Compound; Space group; Case; Method; Remark; Result; experimental value
Al3P2As; P3m1; -; PET-OMat-S (machine-learned potential); without LO-TO splitting; maximum zone-center phonon frequency (no LO-TO splitting) 427 1/cm; -
β-TaNO; P21/c; -; GGA-PBE; -; calculated bandgap energy 2.0 eV; band gap = 2.4 eV (powder, diffuse reflectance)
TiHfSi3Ge; Cm; -; revTPSS; doubtful: it includes the strain energy of another functional's geometry; formation energy -0.7 eV/atom; -
VRuHf2O8; Cmm2; -; MACE-MPA-0 (machine-learned potential); -; lowest ω_opt(Γ) (< 0 if imaginary) 91.15 1/cm; -
PtTiSe2Te2; P-3m1; -; WC; -; magnetic moment 0.0 μB per atom; -
Sn3Si4Ge7; R3m; R3m ordering, 43% unlike pairs; GGA-PBEsol; -; "density 4.783 g/cc; mean nearest-neighbour distance 2.446 Å; cell parameter a 4.087 Å; unit-cell edge length c 70.32 Å"; -
TlCsF3; Fm-3m; ε_biax = -2% in the (001) plane; LDA; -; average volume per atom 20 Å^3/atom; -
NbTa2HfN4; Cmmm; at 1.5 GPa; PET-MAD-S 1.6 (machine-learned potential); -; average volume per atom 11 Å^3/atom; -
In4ISe2S; Cm; at 2 GPa; GGA-PBEsol; -; density of electronic states g(E) within roughly 0.2 eV on either side of the Fermi level 0.435 states/eV per atom; -
tetragonal BaO2; I4/mmm; -; LAK; -; calculated bandgap energy 2.8 eV; -
chalcopyrite MgSiP2; -; ε_biax = +3% in the (001) plane; GGA-PBE; -; CBM effective mass 0.37 m0; -
MgSiN2; R3m; -; HSEsol; -; calculated bandgap energy 2.6 eV; MgSiN2 (Pna21): band gap = 5.6 eV (X-ray emission and absorption)
trirutile Ta2ZnO6; -; -; GGA-PBEsol; -; calculated minimum direct band gap 2.718 eV; Ta2ZnO6 (Pbcn): band gap = 4.36 eV
V6PdSi; Pm-3; -; GGA-PBE; -; "density 6.781 g/cc; mean nearest-neighbour distance 2.411 Å; cell parameter a 4.759 Å; mean Pd-site bond distance (CN = 12) 2.672 Å"; -
ordered MoS1.5Se0.5; P-6m2; P-6m2 ordering, 20% unlike pairs; GFN1-xTB (tight binding); doubtful: it relaxed to a cell whose proportions differ from the given one's by over 8%; average volume per atom 18 Å^3/atom; -
stishovite (SiO2); P42/mnm; -; GGA-PBEsol; doubtful: it includes the strain energy of another functional's geometry; structural energy difference relative to the I-42d form 66.68 meV per atom; -
MoTiN2; R-3m; -; GGA-PBE; doubtful: it includes the strain energy of another functional's geometry; formation energy -1.1 eV/atom; -
ordered In0.5Al0.5Sb; P3m1; ε_biax = +0.5% in the (0001) plane; HSE; -; calculated minimum direct band gap 0.998 eV; -
ordered CdS0.5Se0.5; P3m1; -; GGA-PBE; doubtful; "mean clamped-ion dielectric constant 7.095; isotropically averaged refractive index n(λ → ∞) 2.664"; CdS0.5Se0.5 (alloy, P63mc): refractive index = 2.35 (film, transmission)
wurtzite CdTe; P63mc; started as wurtzite; B3LYP; -; calculated bandgap energy 1.7 eV; CdTe (wurtzite, P63mc): band gap = 1.53 eV (nanostructure, micro-photoluminescence)
Zn2SSe; F-43m; -; LDA; doubtful: it includes the strain energy of another functional's geometry; energy relative to the R3m ordering 0.068 meV per atom; -
WMoO6; C2/m; -; MACE-MPA-0 (machine-learned potential); doubtful; "polycrystalline transverse sound velocity 4.500 km s⁻¹; θD from the mean sound velocity 613.6 K"; -
In2Ge2O5; P-3m1; -; rVV10; without LO-TO splitting; maximum zone-center phonon frequency (no LO-TO splitting) 463 1/cm; -
ordered In0.5Ga0.5Se; -; sheet; PBE+D3(BJ); without LO-TO splitting; maximum zone-center phonon frequency (no LO-TO splitting) 270 1/cm; -
ordered In0.6Ga0.4N; Cm; under uniaxial strain of -0.75% in the [010] direction; GGA-PBEsol; -; "ΔE vs. the undeformed cell 0.461 meV per atom; uniaxial stress σ (positive in tension) -1.373 GPa"; -
VO2; I4/m; -; GGA-PBE; -; "cell parameter a 10.12 Å; unit-cell edge length c 2.853 Å; density 3.768 g/cc; mean nearest-neighbour distance 1.854 Å; shortest distance between vanadium and a neighbouring atom 1.840 Å"; "a = 8.476, c = 3.824 Å (VO2 (A_H)); VO2 (P21/c): density = 4.65 g/cm³"
ferroelectric LiNbO3; R3c; +2.4% biaxial strain in the (11-20) plane, other dimensions held; GGA-PBE; -; "ΔE vs. the undeformed cell 8.724 meV per atom; average in-plane normal stress (+ tensile, − compressive) 5.211 GPa"; -
Y6ScAlN8; C2/m; -1% uniaxial strain along [001]; SevenNet-0 (machine-learned potential); -; average volume per atom 14 Å^3/atom; -
IrRuNi6Si8; Pm; -; GGA-PBEsol; -; formation energy -0.6 eV/atom; -
VNb; Cmmm; ε_biax = -1.2% in the (010) plane; GGA-PBE; -; "density of electronic states g(E) within roughly 0.2 eV on either side of the Fermi level 1.540 states/eV per atom; average vF 4.120 10⁵ m/s; ΔE vs. the undeformed cell 3.036 meV per atom; average in-plane normal stress (+ tensile, − compressive) -2.687 GPa"; -
PbHfBa2O6; P4/mmm; -; GGA-PBE; -; "cell parameter a 4.272 Å; unit-cell edge length c 8.527 Å; density 8.070 g/cc; mean nearest-neighbour distance 2.289 Å; minimum distance from Hf to its nearest neighbors 2.069 Å; maximum first-shell bond length around hafnium 2.136 Å"; -
NiFeO2; C2/m; -; GGA-PBE; -; largest on-site spin moment 3.402 Bohr magnetons; -